First-principles data

1. TaCo2Ga (Fm-3m), -3.6% biaxial strain in the (001) plane: WC computed band gap 0.0 eV
2. LaMoN₃ (Cmcm): DD-r2SCANH computed band gap 2.0 eV
3. ordered Sc₀.₂₅Ga₀.₅Al₀.₂₅N (P4̄m2), -3% equibiaxial strain in (110): PBE0 computed band gap 4.3 eV
4. Cu₃Mg₂Si (R3̄m): HSE06 hybrid DFT computed band gap 0.0 eV
5. copper gallium telluride (Cm): HSE06 hybrid DFT computed band gap 0.0 eV; vs expt.: CuGaTe2 (chalcopyrite, I-42d): band gap 1.2 eV (300 K)
6. BiEu₂Sb₂ (Immm): r2SCAN meta-GGA computed band gap 0.0 eV
7. BaGe₂Mg₄Si (P4/mmm): DFT-LDA computed band gap 0.0 eV
8. anti-ReO3 copper nitride, +2.25% equibiaxial strain in (001): HISS computed band gap 1.4 eV; vs expt.: unstrained Cu3N (Pm-3m): band gap 1.75 eV
9. Fe₂PdPt (P4/mmm), +2.4% equibiaxial strain in (001): HISS (remark: doubtful: it relaxed to a cell whose proportions differ from the given one's by over 8%) computed band gap 0.0 eV
10. TaSi2C3 (P3m1), +2% uniaxial strain along [0001], other dimensions held: LDA+SOC computed band gap 0.0 eV
11. As₂AuIn₃Te₂ (P4̄m2), shear strain of +2.25% between the [110] and [001] directions: DFT-LDA computed band gap 0.0 eV
12. ordered Ge₀.₆Si₀.₄ (R3̄m), +4.5% equibiaxial strain in (0001): OFR2 computed band gap 0.0 eV; vs expt.: Ge0.6Si0.4 (alloy, amorphous): optical gap 1.53 eV (film, hydrogenated (about 10 at.% H), E04 gap (absorption 10^4 cm-1), photothermal deflection spectroscopy)
13. CdMg₂Te₃ (Cc): TASK computed band gap 3.5 eV
14. In₂SSn (I4̄2d), +1.5% equibiaxial strain in (001): mBJ (remark: doubtful: so small a gap may close between the k-points) computed band gap 0.1 eV
15. ordered Ta₀.₂₅Nb₀.₇₅Cr₂ (P4̄m2): r2SCAN+rVV10 computed band gap 0.0 eV
16. BSi2As (I-42d): B3PW91 computed band gap 1.1 eV
17. ordered Hf₀.₂₅Zr₀.₇₅B (Cm): GGA-PBEsol computed band gap 0.0 eV
18. P₂Ru₂Y (I4/mmm): HSE06 hybrid DFT computed band gap 0.0 eV
19. AlInSe₃ (C2/m), under 6 GPa pressure: HSE06+D3(BJ) computed band gap 0.9 eV
20. Ba₃Nb₂O₉Sr (P3̄m1), -2.4% equibiaxial strain in (0001): MS-PBEl computed band gap 3.4 eV
21. Cd2HgZnSe4 (Cm), -1.6% biaxial strain in the (001) plane: TPSS computed band gap 0.3 eV
22. Li₂PtS₂ (Cmc2₁): SCAN0 computed band gap 3.0 eV
23. Sr2CaSnTeSe3 (Pm): HSE06 hybrid DFT computed band gap 2.3 eV
24. 2H-WSe2 (P63/mmc), at 4.5 GPa: GFN1-xTB (tight binding) computed band gap 0.8 eV; vs expt.: WSe2 (layer-type, P63/mmc) at ambient pressure: band gap 1.2 eV
25. GaHgSbTe (R3m): r2SCAN meta-GGA computed band gap 0.0 eV
26. Cl₃K₂Na (I4/mmm): HSE06 hybrid DFT computed band gap 6.3 eV
27. CsRb3K2As2 (P3m1), at 2 GPa: HSE06 hybrid DFT computed band gap 0.7 eV
28. Na2CdSiSe4 (I-42m): DFT-LDA computed band gap 1.5 eV
29. BiInS₃ (P2₁/m), +0.8% equibiaxial strain in (010): DD-RSH-CAM computed band gap 2.1 eV; vs expt.: BiInS3 (Pnma): band gap 1.3 eV (film, 500 nm, optical absorption)
30. La3Zn2Si (P4/mmm): SG4 computed band gap 0.0 eV
31. ordered Ga₀.₅In₀.₅S (R3m): B3PW91 computed band gap 0.6 eV
32. ordered Ba₂Zn₀.₅Cd₀.₅ (Cmmm): HSE12s computed band gap 0.0 eV